Computed values

formula, space group, method, remark, E_f [eV per atom], measured
D0c Pt3Al, -, r²SCAN, -, -0.73, "Pt3Al (P4/mbm): formation enthalpy = -280 kJ/mol, or -0.7255 eV/atom (quoted from the de Boer 1988 and Pretorius 1991 compilations)"
CuInAl2Ga2O8, Imm2, LDA, doubtful: it includes the strain energy of another functional's geometry, -2.29, -
CaCu4In, F-43m, SevenNet-0 (machine-learned potential), -, -0.18, -
Y4Si2N, I4/mmm, LDA, doubtful: it includes the strain energy of another functional's geometry, -1.11, -